Computed values

* rhombohedral chromic chloride: r2SCAN+U+rVV10 average volume per atom 22 Å3/atom [experiment: CrCl3 (P3212): volume 22.60 Å³/atom (diffraction)]
* ThLaCN (P4/nmm): r²SCAN formation enthalpy -1.0 eV per atom
* Zr4SiC2 (Cmcm): r²SCAN average volume per atom 16 Å3/atom
* MgZn2-type Tc2Sc: r²SCAN calculated density 7.95 g cm⁻³, energy above the convex hull of competing phases -109 meV atom⁻¹, atomization energy per atom 5.84 eV per atom, electronic density of states at the Fermi level N(EF) 1.05 per eV per atom
* Ir2CsB2(001) surface (I4/mmm), alt. termination: r2SCAN+rVV10 specific surface energy 0.8 J/m²
* MgBe3Te4 (Pmn21): r²SCAN formation enthalpy -0.6 eV per atom
* Au7Sr4 (P2/m): r2SCAN+rVV10 surface energy weighted by Wulff facet area fractions 0.78 J/m², area fraction of the dominant facet family in the Wulff shape 28 %, ECS flatness 1.54, elongation of the equilibrium crystal shape 1.08, sphericity (Wulff construction) 0.91, energy of formation of a 5 nm nanocrystal -0.558 eV per atom
* TaHfC2 (Fd-3m): r²SCAN shear elastic modulus 221 GPa, modulus of elasticity in tension 530 GPa [experiment: TaHfC2 (alloy, Fm-3m): Young's modulus 559.3 GPa]
* C-type dysprosium sesquioxide: LDA (remark: 4f moments left out) magnetization M 0.0 Bohr magnetons per atom
* Sc5O (C2/c): r²SCAN calculated density 3.27 g cm⁻³, energy above the convex hull of competing phases 92 meV atom⁻¹, atomization energy per atom 4.81 eV per atom, electronic density of states at the Fermi level N(EF) 0.85 per eV per atom
* VRu2Si (Fm-3m): r²SCAN bulk modulus B0 273 GPa
* OsNi24Si7 (Pm-3m): PBEsol (remark: the magnetic order is undecided) largest site-resolved magnetic moment 0.18 μB, μ_0M_s 0.00 T, spin polarization ratio at the Fermi energy (absolute value) 0.00 %, magnetic energy difference ΔE = E_other − EFM (lowest-energy other order) -1 meV per magnetic atom
* NaSbSe2 (R-3m): r2SCAN+rVV10 calculated density 4.96 g cm⁻³, energy above the convex hull of competing phases 23 meV atom⁻¹, atomization energy per atom 3.06 eV per atom [experiment: NaSbSe2 (β, NaCl type, high-temperature modification, Fm-3m): density 4.73 g/cm³ (X-ray density)]
* V4RbO10 (C2/m): r²SCAN (remark: the magnetic order is undecided) magnetization M 0.0 Bohr magnetons per atom
* WHfBaKO6 (F-43m): a learned potential, on a structure that the potential relaxed and DFT didn't mean atomic volume of the structure optimised with a machine-learned potential and not with DFT 13.25 Å3/atom, formation energy from a machine-learning potential on its own relaxed structure without DFT relaxation -2.989 eV per atom, MLIP energy above competing phases (MLIP-relaxed structure, no DFT relaxation) 45 meV atom⁻¹
* LaCsTe2 (Pmmn): r2SCAN+rVV10 surface energy weighted by Wulff facet area fractions 0.30 J/m², area fraction of the dominant facet family in the Wulff shape 40 %, ECS flatness 1.06, elongation of the equilibrium crystal shape 1.68, sphericity (Wulff construction) 0.82, energy of formation of a 5 nm nanocrystal -1.579 eV per atom